{"compound": "CaV2O6", "space_group": "C2/m", "system": "Se substituting for V, 1 in 6", "method": "HSE", "calculated widest DOS gap near the Fermi level EF [eV]": 1.946, "calculated HOMO-LUMO gap [eV]": 1.417, "total spin moment per cell [μ_B]": 1, "largest atomic spin magnetic moment [μ_B]": 0.175}
{"compound": "rhombohedral K3 Se1 Ta1 Te3", "space_group": "R3m", "system": "Bi atom occupying a Te lattice site, 1 out of 12", "method": "HSE", "calculated widest DOS gap near the Fermi level EF [eV]": 0.859, "calculated HOMO-LUMO gap [eV]": 0.694, "total spin moment per cell [μ_B]": 1, "largest atomic spin magnetic moment [μ_B]": 0.307}
{"compound": "AgCd2InS4", "space_group": "Cm", "method": "DSH", "calculated widest DOS gap near the Fermi level EF [eV]": 1.715, "calculated HOMO-LUMO gap [eV]": 1.715}
{"compound": "monoclinic As1 Ga7 P4 Sb2", "space_group": "Cm", "method": "PBEsol+D3(BJ)", "calculated widest DOS gap near the Fermi level EF [eV]": 0.368, "calculated HOMO-LUMO gap [eV]": 0.368}
{"compound": "monoclinic La2 Mg1 O6 Ti1", "space_group": "P21/c", "system": "Si atom occupying an O lattice site (site 3 of 3), 1 out of 24", "method": "GGA-PBEsol", "calculated widest DOS gap near the Fermi level EF [eV]": 1.670, "calculated HOMO-LUMO gap [eV]": 0.439}
{"compound": "monoclinic Ba2 Bi1 Lu1 O6", "space_group": "C2/m", "system": "Ge atom occupying a Bi lattice site, 1 out of 4", "method": "r²SCAN", "calculated widest DOS gap near the Fermi level EF [eV]": 2.191, "calculated HOMO-LUMO gap [eV]": 0.000}
{"compound": "elpasolite-type K2LiFeF6", "system": "Cl atom occupying a F lattice site, 1 out of 24", "method": "DD-r2SCANH", "calculated widest DOS gap near the Fermi level EF [eV]": 8.304, "calculated HOMO-LUMO gap [eV]": 8.304, "total spin moment per cell [μ_B]": 20, "largest atomic spin magnetic moment [μ_B]": 4.399}
{"compound": "rhombohedral Bi1 Cs2 I6 In1", "space_group": "R-3", "system": "Sb atom occupying a Bi lattice site, 1 out of 4", "method": "GGA-PBEsol", "calculated widest DOS gap near the Fermi level EF [eV]": 0.609, "calculated HOMO-LUMO gap [eV]": 0.609}
{"compound": "ScInS3", "system": "Y substituting for Sc in a sheet, 1 in 4", "method": "HSE12s", "calculated widest DOS gap near the Fermi level EF [eV]": 3.220, "calculated HOMO-LUMO gap [eV]": 3.220}
{"compound": "trigonal Cd5 Se3 Te3 Zn1", "space_group": "P3m1", "system": "neutral Se monovacancy (site 2 of 3), 36-site supercell", "method": "Hartree-Fock", "calculated widest DOS gap near the Fermi level EF [eV]": 6.480, "calculated HOMO-LUMO gap [eV]": 6.480}
{"compound": "tetragonal Cl4 Fe1 Pd1", "space_group": "I-4", "system": "Al atom occupying a Fe lattice site, 1 out of 4", "method": "HSEsol", "calculated widest DOS gap near the Fermi level EF [eV]": 1.058, "calculated HOMO-LUMO gap [eV]": 1.058, "total spin moment per cell [μ_B]": 11, "largest atomic spin magnetic moment [μ_B]": 3.919}
{"compound": "hexagonal BaAl2O4 (barium aluminum oxide)", "space_group": "P6322", "experiment": "BaAl2O4 (P63): band gap = 5.8 eV (approximate)", "method": "r²SCAN", "calculated widest DOS gap near the Fermi level EF [eV]": 4.535, "calculated HOMO-LUMO gap [eV]": 4.535}
{"compound": "cubic WN2 (tungsten dinitride)", "space_group": "Fd-3m", "system": "Ta atom occupying a W lattice site, 1 out of 8", "method": "LDA", "calculated widest DOS gap near the Fermi level EF [eV]": 0.866, "calculated HOMO-LUMO gap [eV]": 0.000}
{"compound": "tetragonal MnSe (manganese monoselenide)", "space_group": "I-4m2", "experiment": "MnSe (NaCl type, Fm-3m): band gap = 2.5 eV", "method": "HSE", "calculated widest DOS gap near the Fermi level EF [eV]": 3.222, "calculated HOMO-LUMO gap [eV]": 3.222, "largest atomic spin magnetic moment [μ_B]": 4.491}
{"compound": "MgCu2SiS4", "space_group": "Pmn21", "system": "Cd substituting for Cu, 1 in 8", "experiment": "undoped MgCu2SiS4 (Pmn21): optical gap = 3.2 eV (at an unstated temperature, by diffuse reflectance)", "method": "HSE", "calculated widest DOS gap near the Fermi level EF [eV]": 2.363, "calculated HOMO-LUMO gap [eV]": 0.000}
{"compound": "MgPb2S2Se", "space_group": "P3m1", "system": "neutral S vacancy (next to 6 Pb), 24-atom cell", "method": "HISS+SOC", "calculated widest DOS gap near the Fermi level EF [eV]": 0.746, "calculated HOMO-LUMO gap [eV]": 0.746}
{"compound": "chalcopyrite silver thioaluminate", "space_group": "I-42d", "experiment": "band gap = 3.13 eV (single crystal, room-temperature gap)", "method": "r2SCAN+D3(BJ)-ATM", "calculated widest DOS gap near the Fermi level EF [eV]": 2.560, "calculated HOMO-LUMO gap [eV]": 2.560}
{"compound": "triclinic ordered In0.5Ga0.5S0.125Se0.875", "space_group": "P1", "method": "LDA", "calculated widest DOS gap near the Fermi level EF [eV]": 0.440, "calculated HOMO-LUMO gap [eV]": 0.440}
{"compound": "orthorhombic cadmium diphosphide", "experiment": "CdP2 (P43212): band gap = 2.02 eV (single crystal, 293 K)", "method": "CAM-B3LYP", "calculated widest DOS gap near the Fermi level EF [eV]": 4.920, "calculated HOMO-LUMO gap [eV]": 4.920}
{"compound": "orthorhombic Ag2 Se3 Sn1", "space_group": "Fdd2", "experiment": "Ag2 Se3 Sn1 (phase not stated): band gap = 0.84 eV (77 K, photoelectric gap, photoconductivity)", "method": "HSE", "calculated widest DOS gap near the Fermi level EF [eV]": 0.379, "calculated HOMO-LUMO gap [eV]": 0.293}
{"compound": "monoclinic At2 Pb1", "space_group": "C2/m", "system": "I atom occupying an At lattice site, 1 out of 24", "method": "Hartree-Fock", "calculated widest DOS gap near the Fermi level EF [eV]": 7.469, "calculated HOMO-LUMO gap [eV]": 7.469}
{"compound": "trigonal Al4 In2 P5 Sb1", "space_group": "P3m1", "method": "r²SCAN", "calculated widest DOS gap near the Fermi level EF [eV]": 0.672, "calculated HOMO-LUMO gap [eV]": 0.672}
{"compound": "triclinic Na2CaP2O7 (disodium calcium diphosphate)", "space_group": "P-1", "system": "neutral Na monovacancy (4-fold site), 48-site supercell", "method": "HSE", "calculated widest DOS gap near the Fermi level EF [eV]": 6.497, "calculated HOMO-LUMO gap [eV]": 0.059, "total spin moment per cell [μ_B]": 1, "largest atomic spin magnetic moment [μ_B]": 0.161}
{"compound": "tetragonal Be1 Te4 Zn3", "space_group": "P-4m2", "system": "Cl atom occupying a Te lattice site (next to 2 Be and 2 Zn), 1 out of 16", "method": "GGA-PBEsol", "calculated widest DOS gap near the Fermi level EF [eV]": 1.186, "calculated HOMO-LUMO gap [eV]": 0.000}